First-principles data

K5CuSb2 [R-3m] was studied in PET-OMat-S+D3(BJ) (machine-learned potential), where its volume equals 34.4 Å³ per atom. Within r2SCAN, cubic caesium lithium sulphate [F-43m] (cell parameters taken from CsLiSeO4) is found to have a static permittivity of 8.1. Within PBEsol, rock-salt cadmium(II) sulfide ((110) plane strained biaxially by +1%) (remark: without LO-TO splitting) is found to have a top optical phonon of 145 cm⁻¹. In the lab, CdS (F-43m) shows a highest zone-centre phonon of 246 cm⁻¹ (film, 4.1 nm, 100 K, in situ resonant Raman). MgTiRhIn [F-43m] was studied in LDA, where its volume equals 16.0 Å³ per atom.